First-principles data

| Formula | Space group | System | Functional | Remark | Result | expt. |
|---|---|---|---|---|---|---|
| Sr2Zr2P3Cl3 | Amm2 | - | DFT (PBE) | - | volume per atom 25 Å³ per atom | - |
| Li2O6TiW | P4/mmm, tetragonal | - | SevenNet-0 (machine-learned potential) | - | frequency of the lowest Γ-point optical mode (negative values denote imaginary frequencies) -173.7 cm-1 | - |
| Ni2SiZn3 | Fd-3m, cubic | - | RPBE | doubtful | density of states N(E) averaged over approximately EF ± 0.4 eV 0.318 states/eV per atom | - |
| KLaO6Ti2 | Fm-3m, cubic | - | DFT (PBEsol) | - | enthalpy of formation -3.1 eV per atom | - |
| orthorhombic lanthanum scandium oxide | - | -1.2% biaxial strain in the (001) plane | DFT (PBE) | - | unit cell dimension a 5.768 Å; lattice constant b 8.048 Å; cell length c 5.754 Å; density 5.766 g/cm³; mean nearest-neighbour (NN) spacing 2.162 Å; minimum first-shell distance around La 2.390 Å | LaScO3 (Pnma): a = 5.791, b = 8.095, c = 5.68 Å (diffraction, on the paper's own axes); unstrained LaScO3 (perovskite, Pnma): density = 5.786 g/cm³ (from unit-cell volume) |
| AlMoPt2 | Pmm2, orthorhombic | - | MACE-MPA-0 (machine-learned potential) | - | bulk modulus K 246 GPa | - |
| O6Si2Ti | C222, orthorhombic | -0.8% uniaxial strain along [010] | PET-OMat-S (machine-learned potential) | - | volume per atom 16 Å³ per atom | - |
| BiBrInP | - | free-standing 2D crystal | MACE-MPA-0 (machine-learned potential) | without LO-TO splitting | highest Γ-point phonon frequency 212 cm-1 | - |
| fluorite-type platinum dialuminide | Fm-3m, cubic | - | DFT-LDA | - | density of states N(E) averaged over approximately EF ± 0.2 eV 0.385 states/eV per atom; mean carrier speed at the Fermi energy 10.05 10⁵ m/s | - |
| NbO4Ti | P2_1/c, monoclinic | - | MACE-MPA-0 (machine-learned potential) | - | modulus of rigidity (Hill average) 72.22 GPa; Young's modulus E in the Hill approximation 192.4 GPa; relative total energy (P4/mmm phase taken as zero) -179.9 meV per atom; ν_VRH 0.332; vL (polycrystal) 7.657 km/s; shear sound speed (polycrystalline) 3.838 km/s | - |
| CoNiSi | F-43m, cubic | - | DFT (PBE) | - | enthalpy of formation 0.0 eV per atom | - |
| MgCd2Zn3O6 | P3m1 | - | DFT-LDA | doubtful: the gap is so narrow that the bands may be inverted | electron band mass 0.11 m_0 | - |
| WMoO6 | Pmm2 | - | DFT (PBE) | without LO-TO splitting | highest Γ-point phonon frequency 935 cm-1 | - |
| fluorite-type SrCl2 | Fm-3m | +2% biaxial strain in the (001) plane, other dimensions held | r2SCAN+D3(BJ)-ATM | - | electron band mass 0.40 m_0 | - |
| InMn2O6Sc | P-3m1, trigonal | no spin | r2SCAN meta-GGA | - | calculated Eg 0.0 eV | - |
| AuCuSn2 | Pnnm, orthorhombic | +1% uniaxial strain along [001] | DFT (PBE) | - | volume per atom 22 Å³ per atom | - |
| alpha-lithium metagallate | - | -0.5% uniaxial strain along [0001] | DFT (PBEsol) | - | unit cell dimension a 2.918 Å; cell length c 14.36 Å; density 5.114 g/cm³; mean nearest-neighbour (NN) spacing 2.036 Å; minimum first-shell distance around Ga 2.003 Å; longest Ga bond length in the first coordination shell 2.003 Å | unstrained LiGaO2 (orthorhombic, class 2mm, Pna21): density = 4.19 g/cm³; unstrained LiGaO2 (α, trigonal, R-3m): a = 2.911, c = 14.47 Å |
| N2NbTa | P-6m2, hexagonal | P-6m2 order with 62% unlike pairs | DFT (PBEsol) | - | density 11.77 g/cm³; mean nearest-neighbour (NN) spacing 2.215 Å; unit cell dimension a 5.860 Å; cell length c 5.730 Å | - |
| AsIn3P2 | Imm2, orthorhombic | - | r2SCAN+D3(BJ) | - | electron band mass 0.05 m_0 | - |
| MgGeO3 | C2/m | on the lattice of MgSiO3 | MACE-MPA-0 (machine-learned potential) | - | modulus of rigidity (Hill average) 73.13 GPa; Young's modulus E in the Hill approximation 191.6 GPa; ν_VRH 0.310; vL (polycrystal) 7.580 km/s; shear sound speed (polycrystalline) 3.979 km/s; θD^el 606.6 K | unstrained MgGeO3 (ilmenite structure, R-3): longitudinal speed of sound = 7.97 km/s (polycrystal), transverse speed of sound = 4.21 km/s (polycrystal) |
| CaMgOS | R3m, rhombohedral | at 5 GPa | DFT (PBEsol) | - | unit cell dimension a 3.456 Å; cell length c 17.05 Å; density 3.176 g/cm³; mean nearest-neighbour (NN) spacing 2.367 Å; minimum first-shell distance around Mg 2.327 Å; longest Mg bond length in the first coordination shell 2.457 Å | - |
| Ge5S4Se6 | P-3m1, trigonal | - | DFT-LDA | - | volume per atom 20 Å³ per atom | - |
| BaPb3 | R-3m, rhombohedral | +2.25% shear strain between [0001] and [11-20] | r2SCAN meta-GGA | - | mean nearest-neighbour (NN) spacing 3.370 Å; minimum first-shell distance around Ba 3.682 Å; longest Ba bond length in the first coordination shell 3.801 Å | - |
| VNbO4 | Cmmm | +0.5% biaxial strain in the (001) plane | DFT (PBEsol) | - | unit cell dimension a 6.601 Å; lattice constant b 6.694 Å; cell length c 2.940 Å; density 5.312 g/cm³; mean nearest-neighbour (NN) spacing 1.975 Å; minimum first-shell distance around V 1.962 Å | - |